Calculated properties

According to DFT-r2SCAN, CoNiSn intermetallic (Cmcm, no. 63) has a degree of spin polarisation around EF of -36.37 % and a maximum site-projected spin moment of 1.498 μB.

At the PET-OMat-S (machine-learned potential) level, HfCoPdIn intermetallic (P4/nmm, no. 129) shows a shear modulus (VRH average) of 44.46 GPa, a Hill-averaged Young's modulus of 121.0 GPa, an elastic stiffness coefficient c11 of 213.3 GPa, an elastic stiffness coefficient c12 of 76.94 GPa, an elastic stiffness coefficient c13 of 141.8 GPa and an elastic stiffness coefficient c33 of 169.1 GPa.

According to DFT-HSE06, Zn4Ga2MgAl intermetallic (C2/m, no. 12) ((1,1) superlattice) has a V/N of 17 Å^3/atom.

According to WC, elemental gallium (Ga) (Cmcm, no. 63) has a V/N of 18 Å^3/atom. Measurements on it find a volume of 18.68 Å³/atom (257 K, diffraction).